Simulation summary

HSE predicts that Na2UF8 (I4/mmm) has a calculated VBM–CBM gap of 4.67 eV.
HSE gives InIrF6 (R-3) a calculated VBM–CBM gap of 3.79 eV.
HSE gives La2SeCl2F2 (R-3m) a calculated VBM–CBM gap of 3.67 eV.
r²SCANh predicts that ZnHfO3 (R3c) has a calculated VBM–CBM gap of 5.19 eV.
r²SCAN predicts that ordered Sn0.6Ge0.4O2 (P21/c) has a calculated VBM–CBM gap of 2.10 eV.
r²SCAN gives Ti3TaC4 (Pm-3m) a calculated VBM–CBM gap of 0.00 eV.
HSE gives Ca3B2O4F4 (C2) a calculated VBM–CBM gap of 7.38 eV.
HSE predicts that NaLaGe (Pnma) has a calculated VBM–CBM gap of 0.00 eV.
HSE gives LaMg3Sb3 (P63/mmc) a calculated VBM–CBM gap of 0.86 eV.
r²SCAN+U predicts that ZnMnTc2O6 (R3) has a calculated VBM–CBM gap of 1.32 eV.
PBE0 gives CaB2S4 (I-4) a calculated VBM–CBM gap of 5.20 eV.
When SrZn2P2 (P-3m1) is measured, the band gap is 1.7 eV (powder, diffuse reflectance). evGW0 predicts that SrZn2P2 (P-3m1) has a calculated VBM–CBM gap of 1.62 eV.
HSE predicts that SrCaMg2Si2 (Pmc21) has a calculated VBM–CBM gap of 0.28 eV.
r²SCAN predicts that SrIr3Be2 (P6/mmm) has a calculated VBM–CBM gap of 0.00 eV.
GW (G0W0 from r²SCAN) gives BaLu2MgO5 (Immm) a calculated VBM–CBM gap of 4.94 eV.
HSE predicts that KBaSb (F-43m) has a calculated VBM–CBM gap of 1.77 eV.
vdW-DF3-opt2 predicts that Bi2MgTiO6 (Cm) has a calculated VBM–CBM gap of 2.07 eV.
HSE predicts that KCoH8 (I-4m2) has a calculated VBM–CBM gap of 5.32 eV.
r²SCAN gives Cu2Zn3F12 (R-3) a calculated VBM–CBM gap of 1.48 eV.
GW (G0W0 from r²SCAN) predicts that NaNbS2 (P63/mmc) (start: r²SCAN) has a calculated VBM–CBM gap of 1.12 eV.
HSE predicts that LiInSiTe4 (I-4) has a calculated VBM–CBM gap of 2.06 eV.
GGA-PBE gives TmMgAg (P-62m) (remark: 4f levels left out) a calculated VBM–CBM gap of 0.00 eV.
HSE gives BiAuS2 (P3121) a calculated VBM–CBM gap of 1.28 eV.
Experiment gives CdIn2Se4 (P-42m) a band gap of 1.55 eV (photocurrent spectral response in a photoelectrochemical cell). HSE gives spinel CdIn2Se4 (Fd-3m) a calculated VBM–CBM gap of 1.09 eV.